Calculated properties

SrFeIrSe6 (P312, no. 149)
functional: HSE
remark: doubtful
elastic constant C44: 15.02 GPa
Poisson's ratio (Hill average): 0.340
longitudinal speed of sound in a polycrystal: 3.865 km/s
transverse speed of sound in a polycrystal: 1.904 km/s
elastic Debye temperature: 220.8 K

RuAu3 (P-6m2, no. 187)
functional: SevenNet-0 (machine-learned potential)
elastic constant C44: 18.50 GPa
Poisson's ratio (Hill average): 0.379
longitudinal speed of sound in a polycrystal: 2.952 km/s
transverse speed of sound in a polycrystal: 1.302 km/s
elastic Debye temperature: 171.5 K

BaSrZn2SiSn (P3m1, no. 156)
functional: PET-MAD-S 1.6 (machine-learned potential)
elastic constant C44: 31.85 GPa
Poisson's ratio (Hill average): 0.204
longitudinal speed of sound in a polycrystal: 4.253 km/s
transverse speed of sound in a polycrystal: 2.594 km/s
elastic Debye temperature: 282.4 K

Sn2GeSi (P-4m2, no. 115)
functional: GGA-PBEsol
elastic constant C44: 41.34 GPa
Poisson's ratio (Hill average): 0.254
Vickers hardness (empirical estimate): 5.008 GPa
longitudinal speed of sound in a polycrystal: 4.454 km/s
transverse speed of sound in a polycrystal: 2.558 km/s
elastic Debye temperature: 279.6 K

CdSe (Fm-3m), at 2 GPa
functional: GGA-PBEsol
elastic constant C44: 25.40 GPa
Poisson's ratio (Hill average): 0.324
longitudinal speed of sound in a polycrystal: 4.130 km/s
transverse speed of sound in a polycrystal: 2.107 km/s
elastic Debye temperature: 251.6 K
experiment: CdSe (P63mc) at ambient pressure: Poisson's ratio 0.37, longitudinal speed of sound 3.63 km/s, Debye temperature 180 K; CdSe (hexagonal, class 6mm, P63mc) at ambient pressure: transverse speed of sound 1.54 km/s (piezoelectrically stiffened shear mode v4D)

GaAl3BAs5 (R3m)
functional: PET-OMat-S (machine-learned potential)
elastic constant C44: 38.10 GPa
Poisson's ratio (Hill average): 0.252
Vickers hardness (empirical estimate): 6.395 GPa
longitudinal speed of sound in a polycrystal: 5.580 km/s
transverse speed of sound in a polycrystal: 3.213 km/s
elastic Debye temperature: 380.8 K

Ga2Al3N3P2 (R3m, no. 160)
functional: SevenNet-0 (machine-learned potential)
elastic constant C44: 30.42 GPa
Poisson's ratio (Hill average): 0.327
Vickers hardness (empirical estimate): 4.992 GPa
longitudinal speed of sound in a polycrystal: 5.837 km/s
transverse speed of sound in a polycrystal: 2.960 km/s
elastic Debye temperature: 407.2 K

Ca5Mg (P4/mmm, no. 123)
functional: PET-OMat-S (machine-learned potential)
elastic constant C44: 15.63 GPa
Poisson's ratio (Hill average): 0.286
longitudinal speed of sound in a polycrystal: 4.351 km/s
transverse speed of sound in a polycrystal: 2.380 km/s
elastic Debye temperature: 233.6 K

LaPdAs (I41md)
functional: SevenNet-l3i5 (machine-learned potential)
elastic constant C44: 9.38 GPa
Poisson's ratio (Hill average): 0.404
longitudinal speed of sound in a polycrystal: 3.859 km/s
transverse speed of sound in a polycrystal: 1.546 km/s
elastic Debye temperature: 183.0 K

TiNbCN (I-4m2)
functional: PET-MAD-S 1.6 (machine-learned potential)
elastic constant C44: 129.3 GPa
Poisson's ratio (Hill average): 0.247
longitudinal speed of sound in a polycrystal: 8.487 km/s
transverse speed of sound in a polycrystal: 4.919 km/s
elastic Debye temperature: 742.9 K
experiment: TiNbCN (alloy, Fm-3m): Poisson's ratio 0.22 (sound velocity)

Sc2PbSb (R-3m)
functional: MACE-MPA-0 (machine-learned potential)
elastic constant C44: 41.07 GPa
Poisson's ratio (Hill average): 0.328
longitudinal speed of sound in a polycrystal: 3.617 km/s
transverse speed of sound in a polycrystal: 1.829 km/s
elastic Debye temperature: 206.0 K

BaMgAg2Al (I-4m2, no. 119)
functional: PET-MAD-S 1.6 (machine-learned potential)
elastic constant C44: 22.79 GPa
Poisson's ratio (Hill average): 0.348
longitudinal speed of sound in a polycrystal: 3.558 km/s
transverse speed of sound in a polycrystal: 1.717 km/s
elastic Debye temperature: 196.4 K

BaCa2MgO (P4/mmm, no. 123)
functional: MACE-MPA-0 (machine-learned potential)
elastic constant C44: 22.56 GPa
Poisson's ratio (Hill average): 0.286
longitudinal speed of sound in a polycrystal: 4.234 km/s
transverse speed of sound in a polycrystal: 2.317 km/s
elastic Debye temperature: 251.9 K

LaCuAl (P-62m, no. 189)
functional: SevenNet-0 (machine-learned potential)
elastic constant C44: 20.20 GPa
Poisson's ratio (Hill average): 0.379
longitudinal speed of sound in a polycrystal: 3.831 km/s
transverse speed of sound in a polycrystal: 1.692 km/s
elastic Debye temperature: 204.6 K

TaNbMoNi (F-43m, no. 216)
functional: GGA-PBEsol
elastic constant C44: 86.58 GPa
Drude plasma energy (mean over directions): 5.588 eV
resistivity times mean free path, ρλ (mean over directions): 6.400 10⁻¹⁶ Ω m²
Poisson's ratio (Hill average): 0.364
longitudinal speed of sound in a polycrystal: 5.189 km/s
transverse speed of sound in a polycrystal: 2.402 km/s

TaAgAl (I4mm, no. 107)
functional: PET-OMat-S (machine-learned potential)
elastic constant C44: 74.01 GPa
Poisson's ratio (Hill average): 0.338
longitudinal speed of sound in a polycrystal: 4.367 km/s
transverse speed of sound in a polycrystal: 2.161 km/s
elastic Debye temperature: 281.0 K